Computed values

crystal	symmetry	system	theory	remark	result	experiment
(001) LiAlGeO4 surface	#91	-	r²SCAN	-	ionisation energy 6.64 eV	-
Al8CO4N4	#186	-	r²SCAN	-	net magnetic moment μ 0.00 Bohr magnetons per atom	-
Sr7Si21N32	#6	-	r²SCAN	-	enthalpy of formation -1.34 eV/atom	-
Hf7N7Te3	#187	-	GGA-PBEsol	-	shear elastic modulus 74 GPa; Young's modulus E 191 GPa	-
NiAg6Al2	#139	-	r²SCAN	-	enthalpy of formation -0.17 eV/atom	-
Sr4Ca6(O2)(PO4)6	#2	-	derived from HSE06, and from the study of self-trapping (r2SCAN, with the carrier's self-interaction removed)	-	calculated band gap minus the self-trapped hole level depth 1.76 eV	-
Gd3Be4ScAl4O16	#6	-	HSE	-	calculated Eg 6.25 eV	-
(001) RhIrCu2 surface	#129	slab: large	the study of adsorption in BEEF-vdW (on RPBE's structures)	-	σ_BEEF-vdW(ΔE_ads(O)) 0.22 eV; BEEF-vdW uncertainty in the adsorption energy of CO 0.13 eV; BEEF-vdW ensemble uncertainty in the adsorption energy difference between O and CO 0.20 eV	-
BaSrW2O8	#82	-	r²SCAN	-	cell volume per atom 15.8 Å³/atom	-
NaCo2O4	#11	-	r2SCAN+U+rVV10	-	ρ_calc 4.58 g cm⁻³; formation energy with respect to competing phases 1 meV per atom	-
Ba3Y2Zr2Si16N28	#8	-	r²SCAN	-	cell volume per atom 11.9 Å³/atom	-
ZrCoGe	Pnma	-	r²SCAN	-	maximum atomic magnetic moment μ_max 1.18 Bohr magnetons; spontaneous magnetization 0.00 T; abs(P(EF)) 0.00 %; energetic preference for ferromagnetism over the lowest-lying alternative ordering -10 meV per magnetic atom	-
L11 NiCu	R-3m	-	r²SCAN	-	bulk modulus 194 GPa	-
TlBi3In7SbS18	#6	-	HSE06+D3	-	cell volume per atom 22.6 Å³/atom	-
Cd15SnGe16N32	#1	no spin	r2SCANh	-	enthalpy of formation -0.08 eV/atom	-
MnCu4Sn	#216	-	r²SCAN	-	maximum atomic magnetic moment μ_max 4.25 Bohr magnetons; spontaneous magnetization 0.00 T; abs(P(EF)) 0.00 %; energetic preference for ferromagnetism over the lowest-lying alternative ordering -54 meV per magnetic atom	ordered moment 4.7 μB (for Mn, at 22 K, by neutron diffraction)
(10-10) Sc3Ti2Si3 surface	#193	-	r²SCAN	on the Sc side of (10−10), next to Sc and Ti	adsorption energy ΔE_ads of CH4 dissociated into neighboring fragments, calculated with r2SCAN -0.51 eV	-
beta-K2SO4-type barium orthosilicate	-	-	r²SCAN	-	shear elastic modulus 38 GPa; Young's modulus E 98 GPa	-
LiZnGaSi3S3	#12	-	r2SCAN+rVV10	-	ρ_calc 2.99 g cm⁻³; formation energy with respect to competing phases 38 meV per atom; cohesive energy Ec 4.04 eV/atom	-
AlTiO3	P-1	(101) surface	r²SCAN	-	E_surf 1.48 J/m^2	-
TlTiTe2	P-3m1	-	r²SCAN	-	enthalpy of formation -0.67 eV/atom	-
LaCo2B2C	I4/mmm	(112) surface	r2SCAN+rVV10	-	electron work function 3.29 eV	-
Hf2GeSi3	#5	-	r²SCAN	-	enthalpy of formation -0.46 eV/atom	-
CaPb3W4O16	#81	-	r²SCAN	-	electronic dielectric permittivity εel (r2SCAN meta-GGA) 4.35	-
(111) L12 lanthanum tristannide surface	#221	-	r²SCAN	-	electron work function 3.61 eV	-
CuZnP	#216	-	GGA-PBEsol	-	shear elastic modulus 38 GPa; Young's modulus E 103 GPa	-
(0001) antimony trisulfide surface	#166	-	r2SCAN+rVV10	-	ionisation energy 5.86 eV	-
Nd11Ni4In9	#65	-	r²SCAN	-	enthalpy of formation -0.58 eV/atom	-
mercury selenide	#15	-	PBEsol, with faces that a learned potential relaxed and DFT didn't	-	formation energy of a 5 nm nanoparticle from MLIP-relaxed slabs (no DFT relaxation) -0.106 eV/atom	-
lanthanum titanium oxynitride	#24	-	r²SCAN	-	ρ_calc 6.29 g cm⁻³; formation energy with respect to competing phases -4 meV per atom; cohesive energy Ec 6.81 eV/atom	-
LiBiSe2	#166	-	r2SCAN+rVV10	-	enthalpy of formation -0.83 eV/atom	-
PbLu6Bi9Te24	#160	-	r2SCAN+rVV10	-	bulk modulus 29 GPa	-